First-principles data

Q: What does HSE06 give for a neutral Ag vacancy in SrPd4Ag [F-43m] (24-atom cell, from the pure elements) (remark: doubtful: it includes the strain energy of another functional's geometry)?
A: The formation enthalpy is 0.71 eV.

Task: estimate the HSE06 result for Ta substituting for Pt in PtN2 [Pa-3] (1 in 8).
Answer: calculated occupied-unoccupied gap 0.437 eV, net spin magnetic moment per cell 1 μB and largest local magnetic moment (spin contribution) 0.661 μB

Task: estimate the HSE06 result for the (0 1 0) surface plane of monoclinic As<sub>4</sub>MoV [Cm] (9.8 Å thick layer).
Answer: N(E) within ~0.2 eV of E<sub>F</sub> 0.239 states/eV per atom

Experimentally, CoPt (P4/mmm) has a volume of 13.34 Å³/atom (diffraction).
Task: estimate the PET-OMat-S (machine-learned potential) result for CoPt [P21/m].
Answer: V/N 13.5 Å^3/atom

Q: What does PBEsol give for the neutral C interstitial in monoclinic Mo<sub>8</sub>NbW<sub>2</sub> [C2/m] (supercell of 33 atoms)?
A: The N(E) within ~0.4 eV of E<sub>F</sub> is 0.600 states/eV per atom.

Task: estimate the HSE06 result for the (0 0 1) surface plane of orthorhombic SbTeTi [Immm] (12.9 Å thick layer).
Answer: N(E) within ~0.2 eV of E<sub>F</sub> 0.492 states/eV per atom

Task: estimate the BEEF-vdW result for the (1 0 0) surface plane of monoclinic Ni<sub>6</sub>PtZn<sub>2</sub> [C2/m] (15.1 Å thick layer) (remark: doubtful: it includes the strain energy of another functional's geometry).
Answer: surface energy 1.75 J/m2

As measured, bulk Ca3N2 (α, anti-bixbyite, Ia-3) has a band gap of 1.55 eV.
Q: What does HSE06 give for the (11-20) surface of Ca3N2 [P-3m1] (11.5 Å film)?
A: The calculated bandgap is 1.44 eV.

Task: estimate the HSE06 result for the (1 0 0) surface plane of tetragonal AsGa<sub>5</sub>P<sub>4</sub> [I-4m2] (5.8 Å thick layer).
Answer: mean nearest-neighbour distance 2.355 angstrom, slab thickness between the outermost nuclei 4.479 angstrom and separation of the closest pair of atoms 2.328 angstrom

Q: What does LDA give for Pb replacing Na in rhombohedral BNaS<sub>2</sub> [R-3c] (doped with 8.33% lead) (remark: doubtful: the moment doesn't fit the electron count, so bands are partly filled on this k-mesh)?
A: The calculated largest gap near E<sub>F</sub> is 2.181 eV and the calculated occupied-unoccupied gap is 0.000 eV.

Task: estimate the PET-OMAD-S (machine-learned potential) result for a neutral Te monovacancy (next to 1 Pt and 2 Sn) in monoclinic PtS<sub>6</sub>Sn<sub>3</sub>Te<sub>2</sub> [Cm] (24-atom cell, chemical potentials of the pure elements).
Answer: formation enthalpy 0.90 eV

Task: estimate the r²SCAN result for vanadium replacing Cd in wurtzite-stannite CdCu<sub>2</sub>S<sub>4</sub>Si (1 of 4 replaced).
Answer: energy of substitution 0.01 eV

Task: estimate the HSE06 result for trigonal Co<sub>4</sub>MoNb [P-3m1] (remark: doubtful).
Answer: largest local magnetic moment (spin contribution) 2.090 μB

Task: estimate the r²SCAN result for the (1 0 0) surface plane of tetragonal Au<sub>2</sub>NpSi<sub>2</sub> [I4/mmm] (4.2 Å thick layer) (remark: doubtful).
Answer: WF 4.30 eV

Task: estimate the rev-vdW-DF2 result for Cd substituting for Tl (6-fold site) in Nb2Tl5S4Br9 [C2/m] (1 in 10) (remark: doubtful: it includes the strain energy of another functional's geometry).
Answer: energy of substitution 1.36 eV

Task: estimate the HSE06 result for the (1 1 0) surface plane of tetragonal Co<sub>5</sub>Ga<sub>4</sub>Mg [P4/mmm] (8.1 Å thick layer) (remark: doubtful: it includes the strain energy of another functional's geometry).
Answer: surface energy 0.44 J/m2

Task: estimate the r²SCAN+rVV10 result for the (11-20) surface plane of trigonal Ge<sub>2</sub>O<sub>6</sub>Zr [P-31m] (9.8 Å thick layer).
Answer: ionization potential 7.88 eV

Task: estimate the SCAN+rVV10 result for rhombohedral Cd<sub>3</sub>Mg<sub>2</sub>S<sub>3</sub>Te<sub>2</sub> [R3m].
Answer: calculated minimum direct band gap 0.481 eV

Task: estimate the r²SCAN result for monoclinic Al<sub>5</sub>Ga<sub>4</sub>Zn [P2/m].
Answer: lowest zone-centre optic mode frequency (negative when imaginary) 32.07 cm-1

Q: What does PBEsol give for orthorhombic Au<sub>6</sub>BaSr<sub>3</sub> [Amm2]?
A: The calculated bandgap is 0.00 eV.

Task: estimate the PBEsol result for rhombohedral Ge<sub>2</sub>SiSr<sub>3</sub>Zn<sub>3</sub> [R32].
Answer: K<sub>0</sub> 53 GPa

Task: estimate the MS-PBEl result for the (0 0 1) surface plane of monoclinic Pt<sub>3</sub>Sn<sub>4</sub> [C2/m] (10.8 Å thick layer) (remark: doubtful: it includes the strain energy of another functional's geometry).
Answer: surface energy 0.84 J/m2

Q: What does BEEF-vdW give for F substituting for O in Sr2TiOsO6 [Fm-3m] (1 in 18)?
A: The N(E) within ~0.4 eV of E<sub>F</sub> is 0.450 states/eV per atom.

Q: What does HSE06 give for Ta replacing Hf in a sheet of BrHHfS (1 of 9 replaced)?
A: The calculated largest gap near E<sub>F</sub> is 1.743 eV, the calculated occupied-unoccupied gap is 0.994 eV, the net spin magnetic moment per cell is 1 μB and the largest local magnetic moment (spin contribution) is 0.634 μB.

Task: estimate the r²SCAN+SOC result for the (0001) surface plane of trigonal Ir<sub>2</sub>RuSi<sub>2</sub> [P-3m1] (10.2 Å thick layer).
Answer: calculated bandgap 0.00 eV

Task: estimate the r²SCAN result for the (1 1 0) surface plane of tetragonal CuHf<sub>4</sub>Zn<sub>3</sub> [P4/mmm] (11.4 Å thick layer).
Answer: WF 4.29 eV

Task: estimate the LDA result for a 2D slab of hexagonal Te<sub>2</sub>Ti [P6<sub>3</sub>mc] (1-layer-thick film).
Answer: N(E) within ~0.2 eV of E<sub>F</sub> 0.491 states/eV per atom

Task: estimate the HSE06 result for a neutral Nb antisite on the Ta site in rhombohedral NbTa<sub>6</sub> [R-3] (35-atom host supercell, Ta-rich regime) (remark: doubtful: it includes the strain energy of another functional's geometry).
Answer: formation enthalpy 0.01 eV

Task: estimate the SOGGA result for the (1 1 0) surface plane of orthorhombic Co<sub>2</sub>CuPt<sub>2</sub> [Imm2] (8.5 Å thick layer) (remark: doubtful: it includes the strain energy of another functional's geometry).
Answer: surface energy 2.04 J/m2

Q: What does r²SCAN+SOC give for a neutral Hf monovacancy (next to 4 Hf and 12 Zn) in trigonal Hf<sub>3</sub>ScZn<sub>8</sub> [P3m1] (supercell of 36 atoms)?
A: The N(E) within ~0.4 eV of E<sub>F</sub> is 0.746 states/eV per atom.

Q: What does PBEsol give for the (010) surface of Ni3AgSn2Sb [Cm] (4.1 Å film)?
A: The N(E) within ~0.2 eV of E<sub>F</sub> is 0.734 states/eV per atom.

Q: What does r²SCAN+rVV10 give for Mn replacing Ge in D03 Fe<sub>3</sub>Ge (1 of 8 replaced)?
A: The energy of substitution is 0.20 eV.